Computed values

Crystal; Symmetry; System; Method; Remark; Result; expt.
ordered Sn₀.₅Ge₀.₅S₀.₅Se₁.₅; Pm; biaxial ε∥ = +2.4%, (001) plane; PET-MAD-S 1.6+D3(BJ) (machine-learned potential); -; volume 24.2 Å³/atom; -
potassium sodium silver oxide KNa₂AgO₂; I4mm; -; MACE-MPA-0+D3(BJ) (machine-learned potential); without LO-TO splitting; highest zone-center phonon frequency 508 cm-1; -
zirconium oxide ZrO₂; Pca2₁; -; SevenNet-l3i5 (machine-learned potential); -; formation energy -3.32 eV/atom; ZrO2 (phase not stated): formation enthalpy -1100.6 kJ/mol, or -3.8023 eV/atom (298 K)
cubic perovskite LaTiO₃; -; -; r²SCAN; -; density of states within about 0.2 eV of the Fermi level 0.396 states/eV per atom; -
cubic ZnS; -; under uniaxial strain of +1.5% in the [111] direction, other dimensions fixed; HSE06@PBE; -; calculated smallest direct gap 3.288 eV; unstrained ZnS (β, F-43m): band gap 3.6 eV (0 K)
ordered Co₂Hf₀.₅Zr₀.₅Si₂; C2/m; -; GGA-PBE; -; density of states within about 0.2 eV of the Fermi level 0.518 states/eV per atom; -
YCoNb2O8; P2/c; -; PBE+U; -; "lattice constant a 5.119 Å; lattice constant b 5.874 Å; lattice constant c 10.90 Å; β of the conventional cell 115.4 °"; -
molybdenum vanadium nitride MoVN₂; P4/mmm; -; GGA-PBEsol; -; volume 9.3 Å³/atom; -
melilite-type Ba₂CdGe₂O₇; -; at the lattice parameters of Ba₂ZnGe₂O₇; LDA; -; calculated band gap 3.05 eV; -
HgBr; I4/mmm; +0.8% uniaxial strain along [100]; LDA; -; calculated smallest direct gap 2.495 eV; -
MnFeCo₂Pt₂Ni₂; P4/mmm; +2.4% biaxial strain in (001), no Poisson relaxation; r²SCAN; -; "density of states within about 0.4 eV of the Fermi level 0.721 states/eV per atom; spin polarisation near the Fermi level -53.38 %; largest spin moment on one atom 3.786 μB"; -
ordered InSe₀.₅S₀.₅; R3m; [11̄00]–[0001] shear strain: +2.25%; HSE06@PBE; -; calculated smallest direct gap 0.931 eV; -
titanium tin oxide Ti₂SnO₆; C222; -; GGA-PBEsol; -; mean electron effective mass 1.59 m_e; -
SnSi3Ge4; Pmm2; -1% biaxial strain in the (001) plane; GGA-PBE; -; "lattice constant a 4.023 Å; lattice constant b 8.064 Å; lattice constant c 5.790 Å; density 4.362 g/cm³; mean distance to the nearest neighbour 2.446 Å; shortest distance from Sn to its first shell of neighbours 2.604 Å"; -
NaCl-type LiH; -; +2% biaxial strain in (001), no Poisson relaxation; GGA-PBEsol; -; static dielectric constant 15.4; unstrained LiH (Fm-3m): static permittivity 12.9 (table mostly at 300 K)
GeSi2N4; Imma; -; GGA-PBE; -; calculated smallest direct gap 1.853 eV; -
indium telluride InTe; P6₃/mmc; -; PET-MAD-S 1.6 (machine-learned potential); doubtful: it includes the strain energy of another functional's geometry; formation energy -0.35 eV/atom; InTe (I4/mcm): formation enthalpy -17.2 kcal/mol (298 K)
strontium ruthenium hafnium oxide Sr₂RuHfO₆; P4/mmm; -; HSE06; -; net magnetic moment 0.21 μB/atom; -
geikielite (MgTiO₃); R3̄; under 3 GPa pressure; GGA-PBEsol; -; change in volume -1.679 %; -
vanadium rhenium arsenide VRe₂As₆; P2/m; -; GGA-PBE; -; calculated gap between filled and empty bands at the mesh's k-points, which can be wider than the band gap (0 if under 0.1 eV) 0.00 eV; -
WReTe4; Pm; -; PBE+D3(BJ); -; density of states within about 0.4 eV of the Fermi level 0.396 states/eV per atom; -
CrPCl; P-6m2; at 4 GPa; r2SCAN+rVV10; -; net magnetic moment 0.87 μB/atom; -
PbZnTe2; P63mc; -; rVV10; -; "elastic constant C13 18.16 GPa; elastic constant C33 59.11 GPa; elastic constant C44 8.02 GPa; Poisson's ratio (Hill average) 0.336"; -
ordered LiTa₀.₅Nb₀.₅O₃; R3̄; -; GGA-PBEsol; doubtful: it includes the strain energy of another functional's geometry; formation energy -2.66 eV/atom; -
ordered Sn₀.₂₅Ge₀.₃₇₅Si₀.₃₇₅; Cm; ε_[100] = +1%, uniaxial; vdW-DF2; -; volume 28.3 Å³/atom; -
strontium bismuth tantalum oxide Sr₂BiTaO₆; Pmm2; -; GGA-PBE; doubtful; hole mass (harmonic mean over directions) 1.042 m_e; -
TaPO; P2₁/c; -; AM05; -; formation energy -1.43 eV/atom; -
manganese germanide Mn₃Ge; Pm3̄m; -; revPBE; -; "density of states within about 0.2 eV of the Fermi level 1.212 states/eV per atom; mean Fermi velocity 1.763 10⁵ m/s; spin polarisation near the Fermi level 20.63 %; largest spin moment on one atom 1.924 μB"; ordered moment 0.87 μB (powder, for Mn, saturation magnetisation per Mn)
Hf₃Se₄Te₂; C2/m; under 1.5 GPa pressure; PET-OMat-S (machine-learned potential); -; volume 27.0 Å³/atom; -
B2NP; P-6m2; -; rev-vdW-DF2; -; "shear modulus (Hill average) 43.84 GPa; Young's modulus (Hill average) 113.3 GPa; elastic constant C11 438.5 GPa; elastic constant C12 228.8 GPa; elastic constant C13 0.19 GPa; elastic constant C33 33.09 GPa"; -
Ca₄PNbS₈; C2/m; -; GGA-PBE; -; volume 22.8 Å³/atom; -
ordered Hg₀.₅Cd₀.₅Se₀.₅Te₀.₅; R3m; at the lattice parameters of HgZnSeTe; PBE+D3; -; "density of states within about 0.2 eV of the Fermi level 0.444 states/eV per atom; mean Fermi velocity 5.899 10⁵ m/s"; -